Y2PbSi (space group Amm2)
functional: PBEsol
bulk elastic modulus: 78 GPa

MoNi4Pd2Zn (space group P-4m2)
functional: MACE-MPA-0 (machine-learned potential)
bulk elastic modulus: 177 GPa

BeZnSi2P4 (space group No. 40)
functional: PBEsol
formation enthalpy: -0.27 eV per atom

Zn4O3S (space group No. 121)
functional: HSE06
calculated E_gap: 2.31 eV

RuMoS4Cl (space group No. 129)
functional: LDA
density of states N(E) averaged over approximately EF ± 0.4 eV: 0.690 states/eV per atom

C6H12N2S4 (space group No. 2)
functional: rVV10
remark: doubtful
CBM effective mass: 0.61 m_0

UPdAs2 (space group No. 129)
functional: PET-OMat-S (machine-learned potential)
polycrystalline shear modulus in the Voigt-Reuss-Hill approximation: 54.21 GPa
Hill-averaged Young's modulus: 139.7 GPa
elastic stiffness c11: 173.2 GPa
elastic stiffness c12: 111.4 GPa
elastic stiffness c13: 67.51 GPa
elastic stiffness c33: 161.8 GPa

In3Se2S (space group No. 71)
functional: MS-B86bl
remark: doubtful: it includes the strain energy of another functional's geometry
formation enthalpy: -0.33 eV per atom

Fe2Pd3Pt2Ni (space group No. 38), uniaxial strain ∥ [010]: -1.5%
functional: r2SCAN
magnetic moment: 1.05 μB/atom

RbBrF (space group No. 139)
functional: SevenNet-l3i5 (machine-learned potential)
atomic volume: 28.6 Å³/atom

Hf4Ru2NiGa (space group No. 166)
functional: PBEsol
formation enthalpy: -0.49 eV per atom

Zr2Ta3Cr (space group No. 166)
functional: r2SCAN
density: 11.38 g/cm³
avg. NN distance rNN: 2.753 Å
lattice parameter a: 5.666 Å
lattice parameter c: 12.24 Å
average Ta-site bond length (12 nearest neighbors): 2.959 Å

α-tungsten hexachloride, under an applied pressure of 6 GPa
functional: r²SCAN+rVV10
atomic volume: 20.5 Å³/atom
observed: WCl6 (R-3) at ambient pressure: volume = 25.50 Å³/atom (diffraction)

half-Heusler HfPtPb
functional: AM05
atomic volume: 21.9 Å³/atom

TiSSe, sheet, uniaxial strain of +4% in the sheet plane, transverse to the shortest primitive vector
functional: LDA
strain energy per atom: 11.72 meV per atom
in-plane uniaxial stress (+ tensile, − compressive): 2.824 N/m

AlB3N4 (space group No. 160)
functional: LDA
calculated E_gap: 2.93 eV

Ba2Mg2Sb3 (space group C2/m)
functional: rMS-RPBEl
orientationally averaged effective hole mass (harmonic average): 0.422 m_0

In2AlP2As (space group No. 156), +0.8% (0001) biaxial strain
functional: HSE06
calculated minimum direct energy gap: 1.378 eV
orientationally averaged effective hole mass (harmonic average): 0.224 m_0
strain energy per atom: 1.393 meV per atom
mean biaxial stress (tension positive): 1.151 GPa

La3CuSnSe7 (space group No. 173)
functional: r2SCAN
atomic volume: 26.7 Å³/atom

SrHfN2O8 (space group No. 147)
functional: MACE-MPA-0 (machine-learned potential)
formation enthalpy: -1.45 eV per atom

BaTa4O6 (space group No. 123)
functional: r2SCAN
atomic volume: 13.1 Å³/atom

Ir3CuAl4 (space group No. 139), I4/mmm ordering, 50% unlike pairs
functional: r²SCAN+SOC
density of states N(E) averaged over approximately EF ± 0.4 eV: 0.240 states/eV per atom

In5P2As3 (space group I-4m2)
functional: PBEsol
formation enthalpy: -0.19 eV per atom

NbAg4 (space group No. 166)
functional: PET-OMat-S (machine-learned potential)
formation enthalpy: 0.11 eV per atom

AuCd2InSe4 (space group Cm)
functional: PBEsol
formation enthalpy: -0.39 eV per atom

γ′-TiCo3, -3% (110) biaxial strain
functional: WC
magnetic moment: 0.00 μB/atom

Mn6Fe3Co2Ni (space group No. 8), +1% (001) biaxial strain
functional: HSEsol
density of states N(E) averaged over approximately EF ± 0.4 eV: 0.828 states/eV per atom

CdMn3Se2Te2 (space group No. 160)
functional: PBEsol
remark: not the ground state
density of states N(E) averaged over approximately EF ± 0.2 eV: 0.381 states/eV per atom
DOS spin polarization near EF: -64.70 %
max. atomic spin moment ms: 4.359 μ_B

Ba2LuRuO6 (space group No. 225)
functional: LAK
magnetic moment: 0.30 μB/atom

Sc6O (space group No. 162), -3.6% (0001) biaxial strain
functional: SevenNet-l3i5 (machine-learned potential)
atomic volume: 19.7 Å³/atom

In4GaN5 (space group No. 87), uniaxial strain ∥ [100]: +1.6%
functional: PBEsol
atomic volume: 12.1 Å³/atom

IrGe2 (space group No. 225)
functional: vdW-DF2
atomic volume: 19.7 Å³/atom